At the PET-OMat-S (machine-learned potential) level, Zn2AsBr (space group R3m) (remark: doubtful: it relaxed to a cell whose proportions differ from the given one's by over 8%) shows an E_form of -0.4 eV per atom.
According to DFT-PBEsol, cubic barium titanate (remark: without LO-TO splitting) has a maximum zone-center phonon frequency (no LO-TO splitting) of 467 cm⁻¹. As measured, BaTiO3 (P4mm) has a highest zone-centre phonon of 519 cm⁻¹ (polycrystal, Raman).
At the DFT-PBEsol level, Ag1 Br6 K2 W1 (space group Fm-3m) (under 4 GPa) shows a lattice constant a of 10.25 Å, a calculated density of 5.236 g cm⁻³, an average nearest-neighbor distance ⟨dNN⟩ of 2.734 Å, a shortest center-to-vertex distance in the K coordination polyhedron of 3.625 Å, a longest K bond length in the first coordination shell of 3.625 Å and a ΔV/V0 of -8.818 %.
According to DFT (LDA), C4 Nb2 Ru1 W1 (space group Pmm2) (remark: doubtful: it includes the strain energy of another functional's geometry) has an E_form of -0.1 eV per atom.